Computed values

SCAN predicts that Sn3Ge2Si3 (P3m1, No. 156) (remark: doubtful: it includes the strain energy of another functional's geometry) has a formation energy from the elements of 0.20 eV/atom.
Experiment gives MgCu2SiSe4 (Pmn21) a volume of 21.98 Å³/atom (293 K, diffraction). DFT (PBEsol) predicts that MgCu2SiSe4 (I-42m) has a V/N of 21.7 Å3/atom.